Calculated properties

ordered In0.25Al0.75Sb (space group No. 121) (biaxially strained by +2% in the (100) plane) was studied in PBEsol, where its theoretical bandgap energy equals 0.73 eV.
Ga1 Li1 Mn2 O4 (space group No. 121) was studied in PBEsol (remark: not the ground state), where its theoretical bandgap energy equals 0.00 eV.
Pt1 Ru3 (space group No. 221) was studied in HSE06, where its theoretical bandgap energy equals 0.00 eV.
Within PBEsol, H2 Te1 Ti1 (space group No. 8) is found to have a theoretical bandgap energy of 0.00 eV.
Ga1 Li1 S1 Te1 (space group No. 9) was studied in r2SCAN+D3(BJ)-ATM, where its theoretical bandgap energy equals 2.59 eV.
Within HSE06+D3(BJ), Ag1 C1 F3 O3 S1 (space group No. 148) is found to have a theoretical bandgap energy of 4.69 eV.
Within HSE06, Fe2 Mn2 N1 (space group No. 123) is found to have a theoretical bandgap energy of 0.00 eV.
Within optB88-vdW, SiSe2 (space group P-3m1) (on the lattice of SiS2) (remark: doubtful: the gap is so narrow that the bands may be crossed or inverted) is found to have a theoretical bandgap energy of 0.05 eV. Experiment gives unstrained SiSe2 (phase not stated) a band gap of 2.4 eV.
Within HISS, Mo3 Sb2 V3 (space group No. 155) is found to have a theoretical bandgap energy of 0.00 eV.
B6 Mo1 Sc2 (space group No. 191) was studied in HSE06, where its theoretical bandgap energy equals 0.00 eV.
Within HSE06, Au4 Ca1 Sr1 Y2 Zn4 (space group No. 12) (biaxially strained by +1.2% in the (001) plane) is found to have a theoretical bandgap energy of 0.00 eV.
Be2 Zr1 (space group No. 191) was studied in HSE06, where its theoretical bandgap energy equals 0.00 eV.
Within DD-RSH-CAM, H5 K2 Sc1 (space group No. 123) (same cell size and shape as K2AlH5) is found to have a theoretical bandgap energy of 5.17 eV.
Within DSH, I6 Li1 Tl2 Y1 (space group No. 225) is found to have a theoretical bandgap energy of 4.22 eV.
In2Al5P3As4 (space group R3m) was studied in WC, where its theoretical bandgap energy equals 0.75 eV.
Ca1 Pt2 Sr1 Zn1 (space group No. 44) was studied in HSE06, where its theoretical bandgap energy equals 0.00 eV.
Within PBEsol, Pb3MgS4 (space group Amm2) is found to have a theoretical bandgap energy of 0.51 eV.
Within HSE06, Hf1 Ni1 Ti1 (space group No. 69) (same cell size and shape as TiTaNi) is found to have a theoretical bandgap energy of 0.00 eV.
Al1 Bi3 S6 (space group No. 160) (same cell size and shape as Bi3AlSe6) was studied in TASK, where its theoretical bandgap energy equals 2.01 eV.
Within HSE06, F3 N1 Sr3 (space group No. 221) is found to have a theoretical bandgap energy of 2.14 eV.
Ba1 Cd1 Sn1 (space group No. 44) was studied in HSE06, where its theoretical bandgap energy equals 0.00 eV.
Within HSE06, Cs1 Nb1 O4 Rb2 (space group No. 121) is found to have a theoretical bandgap energy of 4.95 eV.
As4 Ga4 In1 P1 (space group No. 160) (biaxially strained by +0.75% in the (0001) plane) was studied in HSE06, where its theoretical bandgap energy equals 0.87 eV.
Lu3 P6 Y1 Zr2 (space group No. 38) (+1.5% biaxial strain parallel to (010), zero out-of-plane strain) was studied in HSE06, where its theoretical bandgap energy equals 0.00 eV.
Within r2SCAN, Cd1 S4 Sc2 (space group No. 111) is found to have a theoretical bandgap energy of 2.66 eV. When Cd1 S4 Sc2 (spinel, Fd-3m) is measured, the optical gap is 2.3 eV (optical absorption).
C3 N1 Zr4 (space group No. 221) was studied in HSE06, where its theoretical bandgap energy equals 0.00 eV.
Ag2 Ga2 S3 Te1 (space group No. 5) (+1.5% biaxial strain parallel to (010), zero out-of-plane strain) was studied in HSE06, where its theoretical bandgap energy equals 1.83 eV.
Within HSE06, molybdenum triiodide (space group No. 12) is found to have a theoretical bandgap energy of 2.76 eV.
Ca2Pd3In (space group R-3m) was studied in HSEsol, where its theoretical bandgap energy equals 0.00 eV.
Within rVV10, Ge3 Se1 Sn2 Te4 (space group No. 160) is found to have a theoretical bandgap energy of 0.48 eV.
N1 Nb1 O2 Sr1 (space group No. 99) (+3% shear deformation between [100] and [001]) was studied in GW (G0W0@PBE), where its theoretical bandgap energy equals 2.92 eV. Measurements on unstrained N1 Nb1 O2 Sr1 (perovskite, I4/mcm) find a band gap of 1.8 eV (powder, UV-vis diffuse reflectance spectroscopy).
Within LDA, Al1 Hf1 Ir1 Ru1 (space group No. 216) ([111] axis strained uniaxially by +1%) is found to have a theoretical bandgap energy of 0.00 eV.